{"formula": "AlB2-type yttrium diboride", "case": "biaxial ε∥ = +1.5%, (101̄0) plane", "measured": "unstrained YB2 (P6/mmm): volume = 11.98 Å³/atom (diffraction)", "xc": "PET-MAD-S 1.6 (machine-learned potential)", "volume [Å³ per atom]": 12.6}
{"formula": "zinc-blende aluminum arsenide", "case": "uniaxial strain ∥ [001]: +0.8%", "measured": "unstrained AlAs (F-43m): volume = 22.67 Å³/atom (diffraction)", "xc": "PBE+D3", "volume [Å³ per atom]": 23.2}
{"formula": "Al₃Ag", "sg": "P4/mmm", "xc": "PBEsol", "volume [Å³ per atom]": 16.3}
{"formula": "zinc-blende gallium antimonide", "case": "biaxial ε∥ = +1.2%, (001) plane", "xc": "PBE+D3", "volume [Å³ per atom]": 29.7}
{"formula": "wurtzite BeSe", "sg": "P63mc", "xc": "PBE+D3(BJ)", "volume [Å³ per atom]": 16.7}
{"formula": "rock-salt barium selenide", "sg": "Fm3̄m", "measured": "volume = 35.94 Å³/atom (diffraction)", "xc": "rSCAN", "volume [Å³ per atom]": 36.6}
{"formula": "zinc-blende ZnSe", "case": "at p = 1 GPa", "measured": "ZnSe (F-43m) at ambient pressure: volume = 22.55 Å³/atom (diffraction)", "xc": "r2SCAN+D3(BJ)", "volume [Å³ per atom]": 22.1}
{"formula": "Sn₃Se₂Te", "sg": "P3̄m1", "xc": "LDA", "volume [Å³ per atom]": 27.0}